DFT results

[r2SCAN+rVV10] tetragonal Mg5Bi2Te2 [P-4m2, No. 115]: atomic volume = 32 Å^3/atom
[r2SCAN+rVV10, with faces that a learned potential relaxed and DFT didn't] orthorhombic SrBi2O4 [Pnma, No. 62]: 5 nm particle formation energy from slabs optimized with a machine learning potential rather than DFT = -1.815 eV per atom
[r2SCAN+rVV10] tetragonal ordered Ba0.5Sr0.5Be2N2 [P4/mbm, No. 127]: computed band-gap energy = 1.8 eV
[r2SCAN+rVV10] cubic Y4CuTe3 [Pm-3m, No. 221]: shear elastic modulus = 27 GPa, Young's modulus of elasticity = 73 GPa
[r²SCAN] tetragonal Ni3Cd2Al2 [I4/mmm, No. 139]: ρ = 7.78 g/cm³, energy relative to competing phases = 33 meV per atom, energy of cohesion = 3.71 eV per atom, electronic DOS g(EF) = 0.41 per eV per atom
[r2SCAN0] K3Na3(BO3)2 [R-3c]: E_form = -2.1 eV per atom
[r2SCAN+rVV10] triclinic indium vanadate (InVO4) [P-1, No. 2]: bulk modulus K = 64 GPa; vs experimental value: InVO4 (Cmcm): bulk modulus = 69 GPa (powder, synchrotron X-ray diffraction in a diamond-anvil cell)
[r²SCAN] silica sodalite (SiO2) [Im-3m, No. 229], (100) slab (remark: may be polar): surface energy = 1.8 J m-2; vs experimental value: SiO2 (amorphous): mean surface energy = 0.26 J/m² (296 K, total surface energy, anhydrous, heat of solution)
[r²SCAN] Sr2BeMnO5 [Imma], (120) surface: surface energy = 1.3 J m-2
[r2SCAN+U, scaled to measurement] tetragonal magnesium aluminate (MgAl2O4) [I41/amd, No. 141]: Mn²⁺ emission energy (r2SCAN+U) = 2.22 eV
[r²SCAN] tetragonal platinum manganese (MnPt) [P4/mmm, No. 123]: shear elastic modulus = 95 GPa, Young's modulus of elasticity = 242 GPa
[GGA-PBEsol] Ta4W4PtC4N3 [P-6m2]: bulk modulus K = 358 GPa
[r²SCAN] rock-salt VC [Fm-3m], interstitial H: change in total magnetic moment of the cell on adding one H atom = 0.00 Bohr magnetons
[r2SCAN+rVV10] Ca3C16IBr [R3m]: computed band-gap energy = 0.0 eV
[r²SCAN] monoclinic Fe8Al2Si [C2/m, No. 12]: ρ = 6.66 g/cm³, energy relative to competing phases = 41 meV per atom, energy of cohesion = 4.64 eV per atom, electronic DOS g(EF) = 0.58 per eV per atom
[r2SCAN+rVV10] tetragonal In4SbSe3 [I4/mmm, No. 139]: ρ = 6.69 g/cm³, energy relative to competing phases = 63 meV per atom, energy of cohesion = 3.16 eV per atom, electronic DOS g(EF) = 0.34 per eV per atom
[r2SCAN+rVV10] monoclinic CsTl3F4(010) surface [Pm, No. 6]: surface energy = 0.2 J m-2
[r²SCAN] Cu17GaP9 [I-4m2]: atomic volume = 14 Å^3/atom
[r2SCAN+rVV10] orthorhombic GaO(NH2) [Pmm2, No. 25]: atomic volume = 8 Å^3/atom
[r²SCAN] monoclinic GaTa2Te2 [C2/m, No. 12]: atomic volume = 26 Å^3/atom
[r²SCAN] orthorhombic NaZn3GaSe5 [P212121, No. 19]: ρ = 4.94 g/cm³, energy relative to competing phases = 39 meV per atom, energy of cohesion = 2.97 eV per atom
[r2SCAN+U] tetragonal AlCrSbO6 [P42nm, No. 102]: ρ = 5.50 g/cm³, energy relative to competing phases = 21 meV per atom
[r2SCAN+U] monoclinic NiTi(PO4)2 [C2/m, No. 12]: computed band-gap energy = 2.2 eV
[HSE] trigonal YSbCl3 [P-3, No. 147]: computed lowest direct bandgap = 1.46 eV
[r2SCAN+rVV10] orthorhombic LiSr2CuAs2 [Pmmn, No. 59]: ρ = 4.83 g/cm³, energy relative to competing phases = 15 meV per atom, energy of cohesion = 3.69 eV per atom
[r²SCAN] orthorhombic CuBe2AlS4 [Pmn21, No. 31]: ρ = 3.00 g/cm³, energy relative to competing phases = 28 meV per atom, energy of cohesion = 4.43 eV per atom
[r²SCAN] monoclinic K2Zn(SO4)2·6H2O [P21/c, No. 14]: ρ = 2.28 g/cm³, energy relative to competing phases = -8 meV per atom, energy of cohesion = 3.87 eV per atom; vs experimental value: density = 2.2458 g/cm³ (293 K)
[r2SCAN+rVV10] orthorhombic ordered In0.5Al0.5Se [Pnma, No. 62]: computed band-gap energy = 1.1 eV
[r²SCAN] cubic CaAl3 [Pm-3m, No. 221]: E_form = -0.1 eV per atom
[r²SCAN] monoclinic Na6Mg3Ge4Se12 [P2, No. 3]: ρ = 3.99 g/cm³, energy relative to competing phases = 21 meV per atom, energy of cohesion = 3.32 eV per atom
[evGW0 from r2SCAN] LiAgScInO4 [P21/m]: minimum direct band gap (evGW0) = 3.69 eV
[HSE] hexagonal Cs2Ba [P63/mmc, No. 194]: computed band-gap energy = 0.0 eV